Simulation summary

| Compound | Symmetry | System | expt. | Theory | Remark | Result |
|---|---|---|---|---|---|---|
| SrLa₃Mg₄ | I4/mmm, #139 | - | - | DFT-HSE06 | - | density of states within about 0.4 eV of the Fermi level 0.877 states/eV per atom |
| chalcopyrite MgSiP₂ | I4̄2d, #122 | +0.5% uniaxial strain along [100] | - | DFT-r2SCAN | - | hole mass (harmonic mean over directions) 0.368 m_e; median energy of the optical transitions 5.009 eV; energy relative to the unstrained cell 0.130 meV/atom; uniaxial stress, positive in tension 0.407 GPa |
| CuSb₂PtO₆ | R3, #146 | - | - | MACE-MPA-0 (machine-learned potential) | without LO-TO splitting | top optical phonon 577 cm⁻¹ |
| CsCuO | I4/mmm, #139 | - | - | DFT-PBEsol | - | shear modulus (Hill average) 9.08 GPa; Young's modulus (Hill average) 24.51 GPa; elastic constant C11 43.59 GPa; elastic constant C12 19.87 GPa; elastic constant C13 16.59 GPa |
| Ti₃ZrNb₂GeSi₂ | Amm2, #38 | - | - | DFT-r2SCAN | - | density 6.121 g/cm³; mean distance to the nearest neighbour 2.611 Å; lattice constant a 3.611 Å; lattice constant b 11.99 Å; lattice constant c 6.884 Å; mean distance from the Zr site to its 11 nearest neighbours 2.924 Å |
| gamma-TiAl | P4/mmm | +2.25% uniaxial strain along [110] | - | DFT-PBEsol | - | volume 16 Å³ per atom |
| CrRu₂Ni₉ | P4/mmm, #123 | - | - | SevenNet-l3i5 (machine-learned potential) | - | shear modulus (Hill average) 81.86 GPa; Young's modulus (Hill average) 219.9 GPa; elastic constant C11 306.9 GPa; elastic constant C12 198.2 GPa; elastic constant C13 200.3 GPa; elastic constant C33 291.2 GPa |
| LuAgP₂ | P4/nmm, #129 | - | - | DFT-PBEsol | - | volume 17 Å³ per atom |
| CoZrO₃ | R3̄, #148 | - | - | rMS-RPBEl | - | net moment 0.6 μB per atom |
| SrMoPO₂ | P4/mmm, #123 | at 16 GPa | - | revTPSS | - | calculated band gap 0.0 eV |
| CsTlRuCl₆ | F4̄3m, #216 | - | - | TM | doubtful: it includes the strain energy of another functional's geometry | energy of formation -1.2 eV per atom |
| ScIn₄ | P2₁/m, #11 | - | - | DFT-HSE06 | doubtful: it includes the strain energy of another functional's geometry | energy of formation -0.2 eV per atom |
| Ti₂TaVN₂ | P4mm, #99 | -1.5% biaxial strain in the (100) plane | - | DFT-r2SCAN | - | reflectance at 589 nm 54.17 %; refractive index at 589 nm 2.860; refractive index at 193 nm 1.739 |
| Pb₆SSeTe₄ | Cm, #8 | -2% biaxial strain in the (100) plane | - | DFT-HSE06 | - | calculated band gap 0.9 eV |
| Cr₂OSBr₂ | Pmmn, #59 | - | - | r²SCAN+rVV10 | - | hole mass (harmonic mean over directions) 0.955 m_e; largest spin moment on one atom 2.756 μB |
| orthorhombic SrCuO₂ | - | at 5 GPa | - | PBEsol+DMFT | - | largest lasting moment of a d shell in the paramagnet 0.791 μB; largest instantaneous moment of a d shell 0.920 μB |
| Na₂PtS₂ | Immm, #71 | +1.6% uniaxial strain along [010] | - | DFT-PBEsol | - | calculated smallest direct gap 1.446 eV |
| Y₃GaO₆ | Cmc2₁, #36 | +0.8% uniaxial strain along [100] | - | DFT-HSE06 | - | longest distance from Y to its first shell of neighbours 2.549 Å; mean transverse strain -0.182 % |
| Al4NP2Sb | Amm2 | - | - | DFT-HSE06 | doubtful: it includes the strain energy of another functional's geometry | energy of formation -0.4 eV per atom |
| RbKNaBi | P63mc | - | - | rSCAN | - | volume 42 Å³ per atom |
| C₆H₉N₃S₂ | P2₁, #4 | - | - | DFT (LDA) | - | mean electron mass 1.78 electron masses |
| YGe2 | I41/amd | - | - | DFT-r2SCAN | - | density of states within about 0.2 eV of the Fermi level 0.323 states/eV per atom; shear modulus (Hill average) 25.42 GPa; Young's modulus (Hill average) 68.67 GPa; elastic constant C11 133.0 GPa; elastic constant C12 53.93 GPa; elastic constant C13 46.04 GPa |
| Ti₂NiZn₅ | I4/mmm, #139 | +1% biaxial strain in the (110) plane, other dimensions held | - | DFT-PBEsol | - | density of states within about 0.2 eV of the Fermi level 0.683 states/eV per atom; energy relative to the unstrained cell 2.233 meV/atom; mean in-plane stress, positive in tension 2.587 GPa |
| Ag₂AuAl | P4/mmm, #123 | - | - | DFT-r2SCAN | - | bulk modulus 118 GPa |
| CdMoIr2 | P4/mmm | - | - | PET-MAD-S 1.6 (machine-learned potential) | without LO-TO splitting | top optical phonon 200 cm⁻¹ |
| OCl₂ | I4₁/amd, #141 | at 2 GPa | - | EV93 | - | mean electron mass 0.99 electron masses |
| CsHgNO3Cl2 | P63/mmc | +0.5% biaxial strain in the (10-10) plane | - | DFT-HSE06 | - | volume 24 Å³ per atom |
| ReF₆ | R3̄, #148 | at 4 GPa | - | r²SCAN+D3(BJ) | doubtful: the run may have ended in a false, metastable or unconverged electronic or spin state | volume 12 Å³ per atom |
| Ag4Hg5Al | P4/mmm | - | - | DFT-r2SCAN | - | energy of formation 0.1 eV per atom |
| TiFeNi2 | I4/mmm | - | - | DFT-r2SCAN | doubtful | density 7.717 g/cm³; mean distance to the nearest neighbour 2.548 Å; lattice constant a 3.603 Å; lattice constant c 7.330 Å; mean distance from the Ni site to its 12 nearest neighbours 2.562 Å |
| HfSn₂Se₆ | R3̄, #148 | -1% biaxial strain in the (0001) plane | - | HSE06+D3 | - | lattice constant a 6.520 Å; lattice constant c 19.35 Å; density 6.221 g/cm³; mean distance to the nearest neighbour 2.683 Å; shortest distance from Sn to its first shell of neighbours 2.689 Å; longest distance from Sn to its first shell of neighbours 2.689 Å |
| C₂₄H₂₀Si | P4̄2₁c, #114 | -1% biaxial strain in the (110) plane | unstrained C24H20Si (P-421c): volume 10.29 Å³/atom (293 K, diffraction) | rVV10 | - | volume 9 Å³ per atom |